Simulation summary

r2SCAN run on Ba3H5I (space group Cmcm) finished: cell volume per atom = 22.0 Å3/atom
r2SCAN+U run on Li4Mg2Mn2Sc3AlO12 (space group C2) finished: cell volume per atom = 9.7 Å3/atom
r2SCAN run on LiTiTa3N5 (space group C2/m) finished: cell volume per atom = 10.1 Å3/atom
r2SCAN run on GaSiAsO6 (space group P312) finished: cell volume per atom = 8.9 Å3/atom
r2SCAN run on Be3GePN5 (space group C2) finished: cell volume per atom = 8.3 Å3/atom
r2SCAN+rVV10 run on HgB4As4S (space group I-4) finished: cell volume per atom = 15.4 Å3/atom
r2SCAN+rVV10 run on GdFeSc30Te16Se32 (space group Pmm2) finished: cell volume per atom = 26.6 Å3/atom
r2SCAN run on FeAl4 (space group C2/c) finished: cell volume per atom = 17.0 Å3/atom
r2SCAN run on Zr4CuAl7 (space group P2/m) finished: cell volume per atom = 17.2 Å3/atom
r2SCAN run on La6Cu5Sb8 (space group I-4) finished: cell volume per atom = 25.3 Å3/atom
r2SCAN run on Ni3Si (space group I-4) finished: cell volume per atom = 10.9 Å3/atom
r2SCAN+rVV10 run on NaNbSe2 (space group P63/mmc) finished: cell volume per atom = 20.1 Å3/atom [measured: volume 20.10 Å³/atom (diffraction)]
r2SCAN+rVV10 run on AgW19Te6Se32 (space group R3) finished: cell volume per atom = 23.6 Å3/atom
PBEsol run on LiLaO2 (space group P21/c) finished: cell volume per atom = 12.8 Å3/atom
r2SCAN run on ordered Na0.5Li0.5ScHf2S6 (space group Cm) finished: cell volume per atom = 23.6 Å3/atom
r2SCAN+rVV10 run on Mg7Sc14Zr2Te28Se4 (space group Cm), no spin finished: cell volume per atom = 30.6 Å3/atom
r2SCAN run on Mn2ThU7N16 (space group P4/mmm) finished: cell volume per atom = 12.3 Å3/atom
r2SCAN run on SrCo7Si3 (space group P4/nmm) finished: cell volume per atom = 14.0 Å3/atom
r2SCAN run on CaNiAs2 (space group Cmcm) finished: cell volume per atom = 18.7 Å3/atom
r2SCAN run on Ni6RuZn (space group I41/amd) finished: cell volume per atom = 11.3 Å3/atom
r2SCAN run on Hf9N10 (space group P2/m) finished: cell volume per atom = 12.1 Å3/atom
r2SCAN run on Cs5BaPd9Se12 (space group Fmm2) finished: cell volume per atom = 28.7 Å3/atom
r2SCAN run on PdSnTe (space group Pbca) finished: cell volume per atom = 24.0 Å3/atom
r2SCAN run on Zn19S18 (space group P-4m2) finished: cell volume per atom = 20.0 Å3/atom
r2SCAN run on Pt2Si3 (space group P-6m2) finished: cell volume per atom = 17.3 Å3/atom
r2SCAN run on Zr8ON8 (space group R3m) finished: cell volume per atom = 12.1 Å3/atom
r2SCAN run on RhSn4 (space group Ccce), no spin finished: cell volume per atom = 23.2 Å3/atom
r2SCAN+rVV10 run on Sr2CaO3 (space group P-3m1) finished: cell volume per atom = 15.8 Å3/atom
r2SCAN run on PaPd6Sn (space group Fm-3m) finished: cell volume per atom = 16.7 Å3/atom
HSE06 run on MnGa2AlO6 (space group P-1) finished: cell volume per atom = 10.4 Å3/atom
r2SCAN run on HgCrO4 (space group Cmcm) finished: cell volume per atom = 15.0 Å3/atom
r2SCAN run on Ag3Ge5As4P2 (space group I-42m) finished: cell volume per atom = 21.3 Å3/atom